Calculated properties

formula & space group & system & expt. & functional & remark & result \\
\hline
rock-salt GeS & Fm-3m & - & GeS (Pnma): band gap 1.77 eV (298 K) & GW (G0W0 from PBEsol) & doubtful: the gap is so narrow that the bands may be crossed or inverted & calculated electronic band gap 0.11 eV \\
BaSb$_2$Te$_4$ & - & isolated sheet & - & DFT-LDA & - & calculated minimum direct band gap 1.194 eV \\
indium titanium vanadium oxide In$_2$Ti$_3$VO$_9$ & No. 12 & - & - & r2SCAN meta-GGA & - & net magnetization 0.07 μ_B/atom \\
NbPI & No. 187 & at 2 GPa & - & DFT-LDA & - & cell volume per atom 20.9 Å³ per atom \\
ordered Si$_{0.5}$Ge$_{0.5}$ & No. 156 & +2.4% biaxial strain in the (0001) plane & Si0.5Ge0.5 (diamond-type random alloy, Fd-3m): highest zone-centre phonon 490 cm⁻¹ (film, 300 K, Raman scattering) & GFN1-xTB (tight binding) & without LO-TO splitting & highest Γ-point phonon frequency 390 1/cm \\
ordered W$_{0.5}$Mo$_{0.5}$O$_3$ & No. 26 & +1% biaxial strain in the (001) plane & - & rev-vdW-DF2 & - & maximum distance from O to its first-shell neighbors 2.079 Å; relative change in the (001) interplanar spacing -1.500 % \\
lanthanum gadolinium vanadium oxide LaGdV$_2$O$_6$ & No. 123 & at 4 GPa & - & r2SCAN meta-GGA & not the ground state; doubtful & cell volume per atom 11.4 Å³ per atom \\
ordered Sc$_{0.75}$Al$_{0.25}$N & No. 47 & +1.5% biaxial strain in the (100) plane, other dimensions held & - & DFT (PBEsol) & doubtful: two programs disagree under PBEsol & lowest zone-centre optic mode frequency (negative when imaginary) -73.20 1/cm \\
wurtzite MgTe & - & +1.5% biaxial strain in the (10-10) plane & unstrained MgTe (P63mc): volume 32.42 Å³/atom (diffraction) & DFT (PBE) & - & cell volume per atom 35.0 Å³ per atom \\
Fe2CoCu & Pmmm & on the lattice of Fe2CoPd & - & DFT (PBEsol) & - & average distance from each atom to its closest neighbor 2.522 Å; mean bond length between the Cu site and its 12 nearest neighbours 2.604 Å \\
Fe2Co3Ni3 & P-4m2 & - & - & EAM (force field) & - & incompressibility 160 GPa \\
molybdenum tantalum arsenide MoTaAs$_3$ & No. 12 & - & - & PW91 & - & electronic density of states near the Fermi level (within about 0.2 eV) 0.427 states/eV per atom \\
VNBr & No. 164 & - & - & PBE+D3(BJ) & - & ρ 5.194 g cm⁻³; average distance from each atom to its closest neighbor 2.213 Å; a 3.078 Å; c-axis length 22.57 Å; average distance from the V site to the atoms in its nearest-neighbour shell 2.138 Å \\
intermetallic NbGaBi & No. 9 & - & - & SCAN & - & electronic density of states near the Fermi level (within about 0.4 eV) 0.529 states/eV per atom \\
BaSrZr2O6 & Amm2 & -1.5% biaxial strain in the (001) plane, other dimensions held & - & DFT-LDA & - & direction-averaged in-plane stress σ$_{ip}$ (positive for tension) -6.560 GPa \\
CsCl-type MgLi & - & - & - & PET-OMAD-S (machine-learned potential) & - & cell volume per atom 19.8 Å³ per atom \\
trigonal Te & P3121 & - & C44 31.3 GPa (single crystal, 295 K, sound velocity), Poisson's ratio 0.33 (hexagonal), longitudinal speed of sound 2610 m/s, transverse speed of sound 1.41 km/s (polycrystal, 98% dense, ultrasonic pulse-echo), Debye temperature 153 K (low-temperature value) & PET-OMat-S (machine-learned potential) & - & elastic stiffness constant C$_{44}$ 24.03 GPa; polycrystalline Poisson's ratio ν (Hill average) 0.293; longitudinal sound velocity v$_l$ (polycrystalline) 2.580 km/s; transverse sound velocity v$_t$ of the polycrystalline aggregate 1.395 km/s; Debye temperature Θ$_D$ from the average sound velocity 141.4 K \\
Ba3Ti2SnO9 & Pmm2 & +1.6% uniaxial strain along [100], other dimensions held & - & DFT (PBE) & - & calculated electronic band gap 1.82 eV \\
Cd3BiO8 & R-3m & - & - & DFT (PBE) & - & calculated electronic band gap 0.00 eV \\
zinc-blende HfC & - & - & - & r2SCAN meta-GGA & - & cell volume per atom 15.9 Å³ per atom \\
BeCo & Pm-3m & - & - & DFT (PBE) & - & electronic density of states near the Fermi level (within about 0.2 eV) 0.953 states/eV per atom; average electron speed at the Fermi level 3.470 10⁵ m/s; largest atomic spin magnetic moment 0.368 μB \\
WSiO$_4$ & No. 216 & - & - & PET-OMat-S (machine-learned potential) & doubtful: the cell is unstable against strain in DFT & G$_{Hill}$ 7.55 GPa; Hill Young's modulus E$_H$ 22.11 GPa; elastic stiffness constant C$_{11}$ 105.4 GPa; elastic stiffness constant C$_{12}$ 103.3 GPa; elastic stiffness constant C$_{44}$ 20.48 GPa; polycrystalline Poisson's ratio ν (Hill average) 0.465 \\
CuAlNF & No. 156 & - & - & BLYP & doubtful & directionally averaged hole effective mass (harmonic mean) 4.266 m0 \\
zinc-blende AlAs & - & at 1 GPa & AlAs (cubic, F-43m) at ambient pressure: band gap 2.16 eV (indirect) & B3PW91 & - & calculated electronic band gap 2.68 eV \\